| crystal | symmetry | case | theory | remark | result | measured |
|---|---|---|---|---|---|---|
| Bi2Sb2As2Se2Te7 | - | substitutional P impurity at the Se site (6-fold site) in a sheet, site fraction 1/4 | PBE | - | calculated widest gap in the density of states around E_F 0.549 eV; calculated E_gap (HOMO-LUMO) 0.000 eV | - |
| ScBiAl2O6 | R3, no. 146 | - | r²SCAN | - | calculated widest gap in the density of states around E_F 3.468 eV; calculated E_gap (HOMO-LUMO) 3.468 eV | - |
| ordered ZnS0.5Se0.5 | P-4m2, no. 115 | substitutional Al impurity at the Zn site, +0.5% equibiaxial strain parallel to (001), Al doping level 12.5% | PBEsol | - | calculated widest gap in the density of states around E_F 1.515 eV; calculated E_gap (HOMO-LUMO) 0.000 eV | - |
| Cd2Zn2S3Se | P3m1, no. 156 | substitutional Li impurity at the Cd site (next to 1 S and 3 Se), site fraction 1/8 | PBE+D3 | doubtful: the moment doesn't fit the electron count, so bands are partly filled on this k-mesh | calculated widest gap in the density of states around E_F 1.127 eV; calculated E_gap (HOMO-LUMO) 0.000 eV | - |
| ordered SnS1.25Se0.75 | R3m, no. 160 | substitutional Ga impurity at the Sn site (next to 4 S and 2 Se), x_Ga = 12.5% | HSE06+D3(BJ) | doubtful | calculated widest gap in the density of states around E_F 0.640 eV; net μ_spin per cell 1 μ_B; maximum site-projected spin moment 0.244 μ_B | undoped SnS1.25Se0.75 (alloy, P-3m1): optical gap = 1.71 eV (300 K, piezoreflectance) |
| CuP2 | P21/c | Ag substituting for Cu, 1 in 8 | PBEsol | - | calculated widest gap in the density of states around E_F 0.721 eV; calculated E_gap (HOMO-LUMO) 0.721 eV | undoped CuP2 (P21/c): band gap = 1.51 eV (optical absorption edge at room temperature) |
| GeSi2N4 | Pm, no. 6 | substitutional C impurity at the N site (site 2 of 8), x_C = 12.5% | WC | - | calculated widest gap in the density of states around E_F 1.938 eV; calculated E_gap (HOMO-LUMO) 0.000 eV | - |
| cubic Sc2O3 | Ia-3, no. 206 | neutral native Sc interstitial, 40-atom host supercell | HSEsol | - | calculated widest gap in the density of states around E_F 4.429 eV; calculated E_gap (HOMO-LUMO) 0.000 eV; maximum site-projected spin moment 0.188 μ_B | undoped Sc2O3 (Ia-3): band gap = 5.7 eV |
| InN | - | - | revPBE+D3(BJ) | - | calculated widest gap in the density of states around E_F 0.209 eV; calculated E_gap (HOMO-LUMO) 0.000 eV | band gap = 0.7 eV (300 K, direct) |
| KIF4 | Fmmm, no. 69 | substitutional Se impurity at the I site, site fraction 1/4 | PBEsol | - | calculated widest gap in the density of states around E_F 1.668 eV; calculated E_gap (HOMO-LUMO) 1.047 eV | - |
| MoSSe | P-6m2, no. 187 | substitutional vanadium impurity at the Mo site (next to 6 S), site fraction 1/8 | LDA | - | calculated widest gap in the density of states around E_F 0.474 eV; calculated E_gap (HOMO-LUMO) 0.000 eV | MoSSe (P3m1): optical gap = 1.78 eV (film, 1 layer, 0 K, photoluminescence of the neutral exciton) |
| Pb6SeTe5 | P-3m1 | - | HSE06 | - | calculated widest gap in the density of states around E_F 1.133 eV; calculated E_gap (HOMO-LUMO) 1.133 eV | - |
| ordered MoSe0.5Te1.5 | P3m1, no. 156 | - | HSEsol | - | calculated widest gap in the density of states around E_F 1.010 eV; calculated E_gap (HOMO-LUMO) 1.010 eV | - |
| K4HgP2 | R-3m, no. 166 | - | PBE+D3 | - | calculated widest gap in the density of states around E_F 1.004 eV; calculated E_gap (HOMO-LUMO) 1.004 eV | - |
| ordered Sb2Se0.5Te2.5 | P1, no. 1 | - | PBE0 | - | calculated widest gap in the density of states around E_F 0.779 eV; calculated E_gap (HOMO-LUMO) 0.779 eV | - |
| Ca2Mg4AsN3 | Cm | neutral As vacancy, 50-atom cell | r²SCAN | - | calculated widest gap in the density of states around E_F 0.507 eV; calculated E_gap (HOMO-LUMO) 0.251 eV | - |
| ordered W0.75Mo0.25S2 | P-6m2, no. 187 | substitutional In impurity at the W site (site 2 of 2), site fraction 1/12 | LDA | - | calculated widest gap in the density of states around E_F 0.238 eV; calculated E_gap (HOMO-LUMO) 0.000 eV | W0.75Mo0.25S2 (alloy, P63/mmc): band gap = 2.27 eV (1 layer, 300 K, scanning tunnelling spectroscopy) |
| AlN | - | neutral vacant N site, biaxial ε_∥ = +2.4% on (0001), 48 atoms/cell | PBE+D3(BJ) | - | calculated widest gap in the density of states around E_F 2.958 eV; calculated E_gap (HOMO-LUMO) 0.000 eV | undoped AlN (2H, P63mc): band gap = 6.2 eV (300 K) |
| GaAlS3 | P-1 | - | RPBE+D3 | - | calculated widest gap in the density of states around E_F 1.537 eV; calculated E_gap (HOMO-LUMO) 1.537 eV | - |
| perovskite RbMnF3 | - | - | rSCAN | - | calculated widest gap in the density of states around E_F 3.998 eV; calculated E_gap (HOMO-LUMO) 3.998 eV | - |
| α-MgH2 | P42/mnm | Cu substituting for Mg, 1 in 16 | PBEsol | - | calculated widest gap in the density of states around E_F 1.785 eV; calculated E_gap (HOMO-LUMO) 0.000 eV | - |
| ordered AlAs0.5Sb0.5 | P1, no. 1 | - | B3LYP | - | calculated widest gap in the density of states around E_F 1.628 eV; calculated E_gap (HOMO-LUMO) 1.628 eV | - |
| SnSiO4 | P21 | - | HSE06@PBE | - | calculated widest gap in the density of states around E_F 4.252 eV; calculated E_gap (HOMO-LUMO) 4.252 eV | - |
| GeC3 | P-4m2 | neutral F interstitial, 32-atom cell | PBE+D3 | - | calculated widest gap in the density of states around E_F 0.972 eV; calculated E_gap (HOMO-LUMO) 0.000 eV | - |